Calculations on monoclinic AlNbO4 in P2_1/c, no. 14 (under 6 GPa) with PW91 (remark: doubtful) yield a CBM effective mass of 1.13 m_0. With r²SCAN+rVV10, we obtain for rhombohedral SrHfCO in R3m, no. 160 ((0001) biaxial strain, ε∥ = -2.4%, ε⊥ = 0) a computed band gap of 0.96 eV. Calculations on WSiC2 in R3m with DFT-PBEsol yield a product of resistivity and electron mean free path in the ab plane of 13.48 10⁻¹⁶ Ω m² and a ρλ along the c-axis of 22.67 10⁻¹⁶ Ω m². Calculations on rhombohedral BiInAsSb in R3m, no. 160 (lattice fixed to that of BiAlAsSb) with DFT (LDA) yield a D(E) averaged from about 0.2 eV below to about 0.2 eV above EF of 0.545 states/eV per atom. With DFT (LDA), we obtain for cubic K2TeCl6 in Fm-3m, no. 225 (under 1 GPa) a hole effective mass mh* harmonically averaged over directions of 1.387 m_0. With DFT-PBEsol, we obtain for monoclinic Nb2TiVO8 in Cm, no. 8 (uniaxial ε_[010] = +1.5%, ε⊥ = 0) an average nearest-neighbor distance of 1.901 Å, a minimum first-shell distance around V of 1.859 Å and a longest V bond length in the first coordination shell of 2.193 Å. With PET-OMat-S (machine-learned potential), we obtain for Sr2ZnWS6 in Fm-3m a volume of 22.4 Å³ per atom. With DFT (LDA), we obtain for orthorhombic YNiC2 in Amm2, no. 38 ((001)-plane biaxial strain: -3%) a volume of 11.1 Å³ per atom. With PBE+U, we obtain for orthorhombic CaLaCoO4 in P2_12_12_1, no. 19 a largest local magnetic moment (spin contribution) of 1.850 μ_B. Calculations on tetragonal Ba2ZrTiO6 in P4/mmm, no. 123 (uniaxial ε_[001] = +2%, ε⊥ = 0) with DFT-PBE yield a computed band gap of 2.18 eV. In the lab, unstrained Ba2ZrTiO6 (alloy, Pm-3m) shows a band gap of 3.3 eV (diffuse reflectance). Calculations on TiVC2 in Imma with SevenNet-l3i5 (machine-learned potential) yield a volume of 9.6 Å³ per atom. With PET-OMat-S (machine-learned potential), we obtain for tetragonal K2Cd2Cl3I3 in P-4m2, no. 115 (remark: without LO-TO splitting) a highest-frequency Γ mode without LO–TO splitting of 251 1/cm.